DFT results

Experimentally, unstrained Si3N4 (Fd-3m) has a band gap of 5.05 eV.
Task: estimate the DFT-PBEsol result for willemite-II Si3N4 [#220] ((001) biaxial strain, ε = -1%).
Answer: calculated minimum direct energy gap 4.146 eV

Task: estimate the DFT-PBEsol result for a sheet of TiSSe (uniaxial ΔL/L0 = +2.4% along the in-plane direction orthogonal to a shortest lattice vector) (remark: doubtful).
Answer: density of states N(E) averaged over approximately EF ± 0.2 eV 0.195 states/eV per atom